Calculated properties

formula  space group  case  theory  remark  result  expt.
CrMn3B4  Pm  -  DFT (PBE)  -  formation energy -0.47 eV/atom  -
KZnBi  P63/mmc, hexagonal  -  r²SCAN+rVV10  -  ρ_calc 5.32 g/cm^3; E_hull (compound itself excluded from the hull) -29 meV atom⁻¹; energy of cohesion 2.08 eV/atom; Fermi-level density of states 0.015 per eV per atom  -
Co3GeSi2  P21  -  r2SCAN meta-GGA  -  magnetic moment per atom 0.00 μB/atom  -
Ti3B4  Immm, orthorhombic  -  r2SCAN meta-GGA  -  formation energy -0.99 eV/atom  -
D023 MnPd3  I4/mmm, tetragonal  -  DFT (PBE)  -  formation energy -0.22 eV/atom  -
ordered SmMg1.5Cd0.5  P-3m1, trigonal  -  r2SCAN meta-GGA  4f moments left out  magnetic moment per atom 0.00 μB/atom  -
YBeC4  I41/amd, tetragonal  -  r2SCAN meta-GGA  -  ρ_calc 3.62 g/cm^3; energy of cohesion 6.43 eV/atom; Fermi-level density of states 0.137 per eV per atom  -
LiCr2F6  P42nm, tetragonal  -  r²SCAN+U  -  ρ_calc 3.66 g/cm^3; E_hull (compound itself excluded from the hull) 14 meV atom⁻¹  -
CsTlO2  Pbca, orthorhombic  -  r2SCAN meta-GGA  -  volume 22.3 Å³/atom  -
Cu2RhO3  C2/m, monoclinic  -  r2SCAN meta-GGA  -  ρ_calc 6.76 g/cm^3; E_hull (compound itself excluded from the hull) 21 meV atom⁻¹; energy of cohesion 4.39 eV/atom; Fermi-level density of states 0.18 per eV per atom  -
Cs2Sr9Te9  I4/mmm, tetragonal  no spin  r²SCAN+rVV10  -  ρ_calc 4.23 g/cm^3; energy of cohesion 3.88 eV/atom; Fermi-level density of states 0.252 per eV per atom  -
NaV2F6  P312, trigonal  -  PBE+U  the magnetic order is undecided  magnetic moment per atom 0.56 μB/atom  -
SrSb2  P21/m, monoclinic  -  r2SCAN meta-GGA  -  ρ_calc 5.64 g/cm^3; E_hull (compound itself excluded from the hull) -3 meV atom⁻¹; energy of cohesion 3.10 eV/atom; Fermi-level density of states 0.05 per eV per atom  -
SrNiSi3  I4mm  -  DFT (PBE)  -  theoretical band gap 0.00 eV  -
PbHgF6  R-3  -  HSE06 hybrid DFT  -  theoretical minimum vertical gap between the valence and conduction bands 3.11 eV  -
LiSnF3  P63mc  -  DD-r²SCANH with spin-orbit coupling  -  theoretical band gap 7.17 eV  -
KLiFeO(PO4)  P21, monoclinic  -  r2SCAN meta-GGA  -  maximum local magnetic moment 3.52 μB; volume magnetization μ_0M 0.00 T; E(lowest non-FM order) − E(FM) -334 meV per magnetic atom  -
Ni2Si  C2/m, monoclinic  -  r2SCAN meta-GGA  -  ρ_calc 7.55 g/cm^3; E_hull (compound itself excluded from the hull) 29 meV atom⁻¹; energy of cohesion 5.16 eV/atom; Fermi-level density of states 0.48 per eV per atom  Ni2Si (Pnma): density 7.4 g/cm³ (300 K)
In2HfCl6  Fm-3m  -  r²SCAN with spin-orbit coupling  -  r2SCAN spin splitting at the valence band maximum 0.000 meV; valence-band-edge Rashba constant calculated with r²SCAN 0.00 eV Å; CBM split-off energy calculated with r²SCAN 0.250 eV; conduction-band-edge spin splitting calculated with r²SCAN 0.000 meV; Rashba parameter at the conduction band minimum (r2SCAN) 0.00 eV Å  -
K2CuPdF6  I4/mmm, tetragonal  -  r2SCAN meta-GGA  -  volume 14.3 Å³/atom  -
RbSbF6  R-3, rhombohedral  -  the RPA on formation and cohesion (on PBEsol's orbitals)  -  random-phase-approximation (RPA) formation energy -2.62 eV/atom; RPA atomization energy per atom 3.50 eV/atom  -
KBS2  Immm, orthorhombic  -  r²SCAN+rVV10  -  formation energy -0.94 eV/atom  -
VCl2  Pmmn, orthorhombic  -  r²SCAN+U  -  ρ_calc 2.97 g/cm^3; E_hull (compound itself excluded from the hull) 75 meV atom⁻¹  VCl2 (hexagonal, P-3m1): density 3.09 g/cm³
Ac2CoMnO6  C2/m  double counting: following, kelvin: 600  PBEsol+DMFT at 600 K, paramagnetic  -  charge gap of the paramagnetic DMFT solution 2.2 eV; largest long-lived local moment of the paramagnet along a single axis from dynamical mean-field theory 3.0 μB; largest instantaneous local magnetic moment along one axis from DMFT 3.17 μB  -
Li2ZrBr4Cl2  C2/c, monoclinic  -  diffusion Monte Carlo on cohesion (with LDA's fixed nodes)  -  DMC atomization energy per atom 3.75 eV/atom  -
CsCrCl3  Pm-3m  -  r²SCAN+rVV10  -  volume 25.0 Å³/atom  CsCrCl3 (P63mc): volume 28.38 Å³/atom (diffraction)
FeOsCl8  P2, monoclinic  -  r²SCAN+U+rVV10  -  ρ_calc 3.65 g/cm^3  -
SrLu2O4  Cmcm, orthorhombic  -  r2SCAN meta-GGA  -  volume 14.2 Å³/atom  -
Mn2SeS  P-6m2  -  a study of an altermagnet's splitting in HSE06 (with r²SCAN's k-mesh correction)  from a coarse k-mesh  HSE06 mean altermagnetic band splitting 0.262 eV  -
LuAuAl  P-62m, hexagonal  -  r2SCAN meta-GGA  -  theoretical band gap 0.00 eV  -
VO2  P4/nmm  -  r2SCAN meta-GGA  -  volume 10.4 Å³/atom  VO2 (P21/c): volume 9.79 Å³/atom (diffraction)
TaCo2B4  Immm, orthorhombic  -  r2SCAN meta-GGA  -  magnetic moment per atom 0.00 μB/atom  -